How well do first-principles methods describe NaMnAsO4 (Pnma)?

Volume. In the lab it is 12.76 Å³/atom (diffraction). Calculations give 12.53 Å³/atom with r2SCAN+rVV10, 13.38 Å³/atom with PBE+U and 12.77 Å³/atom with r2SCAN+U.